First-principles data

SCAN gives α-Mg (at 4 GPa) (remark: doubtful) an average Fermi velocity of 9.101 10⁵ m/s.

PBE predicts that α-MnTe (P6₃/mmc) has an average Fermi velocity of 2.884 10⁵ m/s and a highest spin moment of any atom of 3.859 Bohr magnetons. In experiments on it, the ordered moment is 4.8 μB (hexagonal NiAs type, for Mn, neutron diffraction).

PBEsol predicts that L12 CuNi₃ (at 4 GPa) has an average Fermi velocity of 2.704 10⁵ m/s and a highest spin moment of any atom of 0.481 Bohr magnetons.

PBEsol gives CuAl₃ (R-3m) (+0.5% isotropic strain within the (11-20) plane) (remark: doubtful) an average Fermi velocity of 10.23 10⁵ m/s.

PBE predicts that AuAl₃ (Fm-3m) has an average Fermi velocity of 9.991 10⁵ m/s.

LDA gives ZrAl₂Pb (Pmm2) (remark: doubtful) an average Fermi velocity of 4.672 10⁵ m/s.

TPSS predicts that CuAlO₂ (R3m) has an average Fermi velocity of 1.244 10⁵ m/s.

PBE predicts that CoAg (P-6m2) has an average Fermi velocity of 3.470 10⁵ m/s, a spin polarization near E_F of -69.47 % and a highest spin moment of any atom of 1.787 Bohr magnetons.

optB88-vdW gives LiAgAuSn (F-43m) (remark: doubtful) an average Fermi velocity of 11.25 10⁵ m/s.

PBEsol predicts that L12 Ni₃Ge (at 8 GPa) has an average Fermi velocity of 1.664 10⁵ m/s.

SCAN gives Ru an average Fermi velocity of 7.099 10⁵ m/s.

r2SCAN predicts that B2 CoAl (at 5 GPa) (remark: doubtful) has an average Fermi velocity of 3.076 10⁵ m/s.